DFT results

## Ca2P2Se6 (No. 14)
PBEsol ΔSCF, scaled to measurement results
estimated energy of the first Ce³⁺ 4f–5d absorption band: 2.92 eV

## Sr3AlO4F (I4/mcm)
PBEsol ΔSCF, scaled to measurement results
estimated energy of the first Ce³⁺ 4f–5d absorption band: 3.27 eV

## orthorhombic CsCaI3 (No. 62)
PBEsol ΔSCF, scaled to measurement results
estimated energy of the first Ce³⁺ 4f–5d absorption band: 3.39 eV

## ordered LaBr1.5Cl1.5 (No. 174)
PBEsol ΔSCF estimate, scaled to measurement results
estimated energy of the first Ce³⁺ 4f–5d absorption band: 4.11 eV

## YF3 (No. 176)
PBEsol ΔSCF, scaled to measurement results
estimated energy of the first Ce³⁺ 4f–5d absorption band: 5.31 eV

## cubic YHO (No. 216)
PBEsol ΔSCF, scaled to measurement results
estimated energy of the first Ce³⁺ 4f–5d absorption band: 2.46 eV

## CaSiF6 (R-3)
PBEsol ΔSCF, scaled to measurement results
estimated energy of the first Ce³⁺ 4f–5d absorption band: 4.57 eV

## SrCaSi2N4 (I-4)
PBEsol ΔSCF, scaled to measurement results
estimated energy of the first Ce³⁺ 4f–5d absorption band: 2.73 eV